DFT results

formula  symmetry  case  method  remark  result  experiment
orthorhombic CrRuP  Pnma  pressure: 5 GPa  PBEsol  -  magnetic moment per atom 0.00 μ_B/atom  -
Ba2AuCuAs2  P-6m2  at 4 GPa  r2SCAN  -  DOS within ~0.2 eV of EF 0.073 states/eV per atom  -
cubic WCo₁₂  Im3̄  -  PBEsol  -  ΔEf 0.23 eV atom⁻¹  -
cubic VReFe₄  F4̄3m  biaxially strained by +2% in the (001) plane  vdW-DF2  doubtful  mean atomic volume 12.8 Å^3/atom  -
orthorhombic La₂RhPdB₂N₂  C222  -  PET-OMat-S (machine-learned potential)  -  modulus of rigidity (Hill average) 62.84 GPa; Hill Young's modulus EH 165.1 GPa; largest normal-mode wavenumber at the simulation cell's Brillouin-zone center 1008 1/cm; total energy with respect to the P4̄m2-ordered phase -5.426 meV atom⁻¹; ν_VRH 0.314; polycrystalline longitudinal sound velocity 5.461 km s⁻¹  -
B11 TiAg  -  -  PBEsol  doubtful  average band velocity magnitude at EF 3.735 10⁵ m/s  -
NbSnS2Se2  C2/m  -  r²SCAN+D3(BJ)  -  a-axis lattice constant 13.51 Å; lattice parameter b 3.591 Å; c 6.597 Å; crystallographic density Dx 5.100 g/cm^3; mean NN distance 2.557 Å; conventional unit cell angle β 118.1 deg  -
tetragonal Y₅CoLi₄  P4/mmm  -  PET-OMat-S (machine-learned potential)  -  mean atomic volume 24.1 Å^3/atom  -
MnAu4Zn3  I4/mmm  -  PBEsol+DMFT  -  highest long-lived on-site d-electron moment in the paramagnetic (PM) phase 3.637 Bohr magnetons; maximum instantaneous local moment of a d shell 3.741 Bohr magnetons  -
cubic perovskite potassium zinc trifluoride  -  biaxially strained by +1.2% in the (110) plane  PBEsol  -  mean atomic volume 13.5 Å^3/atom  unstrained KZnF3 (Pm-3m): volume = 13.29 Å³/atom (diffraction)
monoclinic Sc₆Bi₂SbS₃  C2/m  constrained to the Sc₆Bi₂SbSe₃ lattice  r2SCAN  -  DOS within ~0.4 eV of EF 0.511 states/eV per atom  -
monoclinic ordered NaAlSe₀.₅S₁.₅  C2  -  PBEsol  -  ΔEf -1.16 eV atom⁻¹  -
tetragonal ordered HgS₀.₂₅Se₀.₅Te₀.₂₅  I4̄2m  -  PET-MAD-S 1.6 (machine-learned potential)  -  minimum optical phonon frequency ω_min at the Γ point (imaginary modes negative) 20.54 1/cm  -
monoclinic BiAs₃Se₆  P2₁/m  biaxially strained by -1.5% in the (001) plane  GW (G₀W₀@r²SCAN)  -  calculated smallest direct gap 1.249 eV  -
tetragonal Ru₂Cu₇Al₃  I4̄m2  biaxially strained by +1% in the (001) plane  PBEsol+DMFT  -  highest long-lived on-site d-electron moment in the paramagnetic (PM) phase 0.288 Bohr magnetons; maximum instantaneous local moment of a d shell 1.450 Bohr magnetons; QP mass enhancement 1.207  -
TiSn3SSe7  Pm  -  r²SCAN+D3(BJ)  -  mean distance between the tin site and the 6 closest atoms 2.688 Å  -
tetragonal Rh₄Cu₂In₂BC  I4/mmm  +6.75% [110]/[001] shear strain  PBEsol  -  calculated E_gap 0.00 eV  -
orthorhombic RuCo₄Ir₃  Pmmm  -  PBEsol+DMFT  -  highest long-lived on-site d-electron moment in the paramagnetic (PM) phase 0.483 Bohr magnetons; maximum instantaneous local moment of a d shell 1.566 Bohr magnetons; QP mass enhancement 1.569  -
triclinic C₆H₈In₂O₄  P1̄  -  rVV10  -  crystallographic density Dx 2.871 g/cm^3; mean NN distance 1.184 Å; a-axis lattice constant 5.219 Å; lattice parameter b 5.408 Å; c 8.193 Å; mean distance between the indium site and the 3 closest atoms 2.127 Å  -
Zn2InAl3O8  Cm  -  PBEsol  -  me* 0.29 m0  -
cubic MoCl₃ (molybdenum(III) chloride)  Pm3̄m  -  PBEsol  doubtful: a missing or small moment may come from starting with too little spin, or none  DOS within ~0.2 eV of EF 1.147 states/eV per atom; average band velocity magnitude at EF 4.051 10⁵ m/s  -
tetragonal LiZrCoPb  P4₂22  -  HSE12  -  magnetic moment per atom 0.39 μ_B/atom  -
CuAl3As2S2  P-4m2  -  PBEsol  -  C13 62.76 GPa; C33 108.2 GPa; C44 45.70 GPa; ν_VRH 0.303; polycrystalline longitudinal sound velocity 5.928 km s⁻¹; polycrystalline transverse sound velocity 3.149 km s⁻¹  -
trigonal HfSn₂SSe₅  P3m1  +1.5% strain applied along the [11̄00] axis  r²SCAN+D3(BJ)  -  strain energy 1.930 meV atom⁻¹; longitudinal stress in uniaxial tension (+) or compression (−) 1.646 GPa  -
monoclinic ordered Mg₀.₅Zn₀.₃₇₅Cd₀.₁₂₅Se  C2  -  r2SCAN  -  mean atomic volume 25.2 Å^3/atom  -
monoclinic SbCl₅ (antimony(V) chloride)  P2₁/c  pressure: 3 GPa  rVV10  -  minimum optical phonon frequency ω_min at the Γ point (imaginary modes negative) 35.30 1/cm  -
tetragonal Nb₅CuAl₄  P4/mmm  (110) biaxial strain, ε∥ = +1.6%, ε⊥ = 0  r2SCAN  -  DOS within ~0.2 eV of EF 0.573 states/eV per atom; strain energy 7.771 meV atom⁻¹; mean in-plane stress (negative in compression) 4.755 GPa  -
cubic MgLa₃Fe  Pm3̄m  -  r²SCAN-L  -  DOS within ~0.2 eV of EF 1.120 states/eV per atom  -
CuAu-ordered copper indium disulfide  -  -  vdW-DF2  -  calculated E_gap 0.00 eV  CuInS2 (tetragonal, I-42d): band gap = 1.5 eV (direct)
triclinic C₂₆H₂₆Br₂N₂S₃  P1̄  -  LDA  -  calculated E_gap 0.96 eV  -
hexagonal Fe₆InSi  P6̄m2  -  PBEsol  -  ΔEf -0.04 eV atom⁻¹  -
triclinic C₂₀H₁₄N₂  P1̄  pressure: 2 GPa  HSE06+D3  -  me* 2.46 m0  -